Simulation summary

PET-OMAD-S (machine-learned potential) run on ordered Hf0.5Zr0.5N (P4/mmm) finished: atomic volume = 11.6 Å^3/atom
PBEsol run on hexagonal Lu2O3, -0.75% biaxial strain in the (0001) plane finished: out-of-plane strain normal to (0001) = 0.840 %
HSE06 run on Zn7S6Se (Imm2), -1.5% biaxial strain in the (001) plane finished: computed energy band gap = 2.99 eV
rev-vdW-DF2 run on FeNbSe4 (P-6m2), +1.5% uniaxial strain along [11-20] finished: net magnetic moment μ = 0.24 μ_B/atom
mBJ run on ordered Cd0.5Hg0.5S (Cm) finished: computed lowest direct bandgap = 1.540 eV
TPSS run on ordered Ga0.5Al0.5As (Cm), +0.8% uniaxial strain along [100] finished: reciprocal of the direction-averaged inverse hole effective mass = 0.175 m₀
PBEsol run on WMoN2 (Pnnm) (remark: doubtful: the cells may differ in a second way, such as a distortion that only some of them made, so their differences needn't come from the stated change) finished: near-Fermi-level density of states (DOS, window half-width ≈ 0.4 eV) = 0.445 states/eV per atom, total energy with respect to the Cm-ordered phase = 6.147 meV per atom
SevenNet-l3i5 (machine-learned potential) run on Ag2PdSn (Pm), +2% biaxial strain in the (001) plane finished: strain energy Es = 4.526 meV per atom, average in-plane normal stress (+ tensile, − compressive) = 1.965 GPa
LDA run on FeB-type TiSi (Pnma), at 5 GPa finished: atomic volume = 13.7 Å^3/atom
PBEsol run on NbMoS4, ultrathin sheet finished: near-Fermi-level density of states (DOS, window half-width ≈ 0.2 eV) = 0.491 states/eV per atom
LDA run on ScBiMn2O6 (R3), +3.6% uniaxial strain along [0001], other dimensions held (remark: doubtful: the gap is so narrow that the bands may be crossed or inverted) finished: computed energy band gap = 0.09 eV
r2SCAN run on Sn2SiGeO8 (P1), -1.6% biaxial strain in the (010) plane finished: atomic volume = 17.8 Å^3/atom
PBEsol run on NiAs-type NbS (P63/mmc), +2% biaxial strain in the (0001) plane finished: computed energy band gap = 0.00 eV
PBE run on RuCo5Ni (Cm), +2.4% uniaxial strain along [010] finished: net magnetic moment μ = 1.25 μ_B/atom
RPBE run on TiGe3O8 (C2/m) (remark: doubtful: it includes the strain energy of another functional's geometry) finished: formation enthalpy = -1.73 eV per atom
PBE run on Tl (P63/mmc), +1% biaxial strain in the (0001) plane finished: lattice parameter a = 3.653 Å, longest Tl bond length in the first coordination shell = 3.653 Å; vs measured: unstrained Tl (hexagonal, P63/mmc): a = 3.46, c = 5.53 Å
PBEsol run on Hg3S2Se (P3m1) (remark: without LO-TO splitting) finished: highest phonon wavenumber at q = 0 (without LO–TO splitting) = 271 cm^-1
HSE06 run on tetragonal SrTiO3 (I4/mcm), +4.5% shear strain between [110] and [001] finished: computed lowest direct bandgap = 3.340 eV; vs measured: unstrained SrTiO3 (I4/mcm): band gap = 3.2 eV (single crystal, 4.2 K, spectroscopic ellipsometry)
PBE run on CdZnSSe (P3m1), +2% biaxial strain in the (0001) plane finished: lowest optical phonon frequency at Γ (imaginary shown as negative) = 47.75 cm^-1
revPBE run on Ti2Sn (P63/mmc), at 7.5 GPa finished: computed energy band gap = 0.00 eV
r2SCAN+D3(BJ) run on SnWS3Se (P3m1), -1% biaxial strain in the (0001) plane finished: atomic volume = 20.4 Å^3/atom
vdW-DF-cx run on NbMnSi (P-62m) (remark: doubtful: it includes the strain energy of another functional's geometry) finished: formation enthalpy = -0.58 eV per atom
r2SCAN run on ZrTi3Si3Ge (Pm), +2.4% biaxial strain in the (001) plane, other dimensions held finished: near-Fermi-level density of states (DOS, window half-width ≈ 0.2 eV) = 0.292 states/eV per atom, strain energy Es = 18.88 meV per atom, average in-plane normal stress (+ tensile, − compressive) = 7.691 GPa
r2SCAN run on SnReO5 (I4mm), at 1.5 GPa finished: electronic density of states at the Fermi level N(EF) = 0.348 states/eV per atom